DFT results

Task: estimate the r²SCAN+SOC result for N substituting for C in Nb2CSSe in P3m1 (1 in 7).
Answer: density of electronic states g(E) within roughly 0.4 eV on either side of the Fermi level 0.283 states/eV per atom

Task: estimate the r²SCAN+D3(BJ)-ATM result for a neutral In vacancy (VIn) (site 2 of 4) in triclinic ordered InP0.5Sb0.5 in P1 (relative to the pure elements, supercell of 32 atoms).
Answer: formation energy 2.8 eV

Task: estimate the DFT (PBEsol) result for the (10-11) facet of rhombohedral Sn3Pt2 in R-3c (film thickness 5.6 Å).
Answer: density of electronic states g(E) within roughly 0.2 eV on either side of the Fermi level 0.452 states/eV per atom

Q: What does r²SCAN+SOC give for the (001) facet of orthorhombic Ti2As in Pnma (film thickness 4.1 Å)?
A: The workfunction is 4.0 eV.

Q: What does MS1 give for the (0001) facet of rhombohedral BiYO3 in R-3 (film thickness 4.9 Å)?
A: The CBM depth below vacuum is 0.9 eV.

Q: What does r2SCAN meta-GGA give for a thin (101)-oriented layer of Cu5AgPt4 (approximately 8 Å in thickness, {501}-oriented with respect to the parent tetragonal axes)?
A: The workfunction is 4.9 eV.

Q: What does r2SCAN meta-GGA give for orthorhombic MoWSiGe3 in Amm2?
A: The lattice constant a is 4.657 angstrom, the b-axis lattice constant is 4.663 angstrom, the unit-cell parameter c is 8.092 angstrom, the density is 9.935 g/cc, the average nearest-neighbor distance is 2.638 angstrom and the mean separation ⟨d⟩ between tungsten and its 10 closest neighbors is 2.685 angstrom.

Task: estimate the r²SCAN+rVV10 result for the (100) facet of orthorhombic InYO3 in Pnma (film thickness 5.8 Å).
Answer: ionization potential 5.9 eV

Q: What does DFT (PBEsol) give for the neutral H interstitial (H_i) in K2PtCl6-type HfRb2Cl6 (36 atoms/cell)?
A: The max. displacement of host atoms is 0.254 angstrom.

Q: What does HSE06 hybrid DFT give for the (010) surface of BaVSn2F8 in P-1 (5.5 Å film)?
A: The largest atomic spin magnetic moment is 2.276 μ_B.

Q: What does MACE-MPA-0 (machine-learned potential) give for tetragonal PdY2Ca in P4/mmm?
A: The isotropic shear modulus μ (Hill approximation) is 17.95 GPa, the aggregate Young's modulus Y (VRH) is 46.43 GPa, the elastic stiffness c11 is 80.56 GPa, the elastic stiffness c12 is 22.14 GPa, the elastic stiffness c13 is 26.33 GPa and the elastic stiffness c33 is 41.58 GPa.

Task: estimate the PET-OMAD-S (machine-learned potential) result for cubic CuAuBa2 in Fm-3m.
Answer: isotropic shear modulus μ (Hill approximation) 12.54 GPa, aggregate Young's modulus Y (VRH) 33.32 GPa, elastic stiffness c11 51.67 GPa, elastic stiffness c12 22.83 GPa, elastic stiffness c44 11.42 GPa and Poisson's ratio (Hill) 0.329

Q: What does Stillinger-Weber (force field) give for orthorhombic HgCd4SeTe4 in Imm2?
A: The isotropic shear modulus μ (Hill approximation) is 19.68 GPa, the aggregate Young's modulus Y (VRH) is 51.36 GPa, the Poisson's ratio (Hill) is 0.305, the longitudinal wave velocity of the polycrystalline aggregate is 3.337 km s⁻¹, the shear sound speed (polycrystalline) is 1.767 km s⁻¹ and the θD^el is 183.9 K.

Task: estimate the SevenNet-l3i5 (machine-learned potential) result for hexagonal Rh3LaB2 in P6/mmm.
Answer: average volume per atom 14 Å³ per atom
As measured, it has a volume of 13.63 Å³/atom (diffraction).

Task: estimate the DFT-LDA result for rhombohedral Zn2HgMgS4 in R3m.
Answer: hole effective mass mh* harmonically averaged over directions 0.425 m₀

Q: What does r2SCAN meta-GGA give for a neutral Pt-on-Ag antisite (PtAg) in tetragonal AgPt2Mn in P4/mmm (32 atoms/cell)?
A: The average outward breathing displacement of the defect's nearest neighbours is -0.019 angstrom and the max. displacement of host atoms is 0.033 angstrom.

Q: What does DFT (PBEsol) give for Rh-site Pt (PtRh) (site 3 of 3) in tetragonal PdRh3Y4 in P4/mmm (1 of 12 replaced)?
A: The density of electronic states g(E) within roughly 0.4 eV on either side of the Fermi level is 0.526 states/eV per atom.

Task: estimate the HISS result for the (110) facet of cubic AlNi2Mg in Fm-3m (film thickness 4.1 Å).
Answer: density of electronic states g(E) within roughly 0.2 eV on either side of the Fermi level 0.383 states/eV per atom

Task: estimate the r2SCAN meta-GGA result for hexagonal Co3V in P63/mmc.
Answer: ΔEf 0.0 eV/atom

Q: What does r2SCAN meta-GGA give for the (100) facet of monoclinic FrAsSe3 in P21 (film thickness 19.8 Å)?
A: The γ_surf is 0.3 J/m².

Task: estimate the r2SCAN meta-GGA result for the (110) facet of tetragonal Al2SbBi in I-42d (film thickness 4.4 Å).
Answer: ionization potential 5.1 eV

Task: estimate the r2SCAN meta-GGA result for a neutral Co-on-Nb antisite (CoNb) (next to 12 Co and 4 Nb) in trigonal AlCo8Nb3 in P3m1 (36 atoms/cell).
Answer: density of electronic states g(E) within roughly 0.4 eV on either side of the Fermi level 1.004 states/eV per atom, spin polarization ratio near the Fermi energy -35.42 %, M_tot per cell 40.79 μ_B and largest atomic spin magnetic moment 1.826 μ_B

Task: estimate the PET-OMat-S+D3(BJ) (machine-learned potential) result for the (110) facet of cubic AlCuIrNb in F-43m (film thickness 4.3 Å).
Answer: γ_surf 2.5 J/m²

Q: What does HSE06 hybrid DFT give for S-site Bi (BiS) (next to 1 Sb) in a sheet of SbS2 (1 of 20 replaced) (remark: doubtful: the cells may differ in a second way, such as a distortion that only some of them made, so their differences needn't come from the stated change)?
A: The lattice constant a is 4.121 angstrom, the b-axis lattice constant is 14.06 angstrom and the ΔA_atom/A_atom is 7.144 %.